crystal & symmetry & system & method & volume per atom [Å3/atom] & experiment \\
\hline
monoclinic BaSrSc₂S₆ & Cm & - & DFT-r2SCAN & 26.0 & - \\
monoclinic Rb₄H₄TeS₃ & Cm & - & MACE-MPA-0+D3(BJ) (machine-learned potential) & 25.3 & - \\
monoclinic lithium metaplumbate & C2/c & - & r2SCAN+rVV10 & 12.4 & - \\
trigonal In₂AlN₃ & P3m1 & - & DFT-PBEsol & 13.7 & - \\
zinc-blende CdTe & F-43m & - & DFT-HSE06 & 35.3 & volume 34.01 Å³/atom (diffraction) \\
monoclinic Cd₄Hg₂Se₂TeS₃ & C2 & at 2 GPa & PET-MAD-S 1.6 (machine-learned potential) & 27.3 & - \\
tetragonal TiHfGa₆ & P4/mmm & - & DFT-HSE06 & 16.3 & - \\
magnesium metasilicate post-perovskite & - & -1% uniaxial strain along [010] & r2SCAN+D4 & 8.0 & unstrained MgSiO3 (Pbca): volume 10.40 Å³/atom (diffraction) \\
hexagonal ScBC & P6₃/mmc & - & r2SCAN+D3(BJ)-ATM & 8.9 & - \\
orthorhombic Mg₂Pd₂Ga & Immm & - & HISS & 17.4 & - \\
tetragonal phosphonium bromide & P4/nmm & - & r2SCAN+D3(BJ) & 12.7 & - \\
monoclinic SrLi₂GeS₂Se₂ & C2 & - & DFT-r2SCAN & 22.7 & - \\